| compound | symmetry | case | theory | remark | maximum zone-center phonon frequency (no LO-TO splitting) [1/cm] | measured |
|---|---|---|---|---|---|---|
| KAgTe | P4/nmm | +1% uniaxial strain along [100] | PBEsol | without LO-TO splitting | 133 | - |
| ordered Si0.5Ge0.5 | No. 156 | under 1 GPa pressure | MACE-MPA-0 (machine-learned potential) | without LO-TO splitting | 408 | Si0.5Ge0.5 (diamond-type random alloy, Fd-3m): highest zone-centre phonon 490 cm⁻¹ (film, 300 K, Raman scattering) |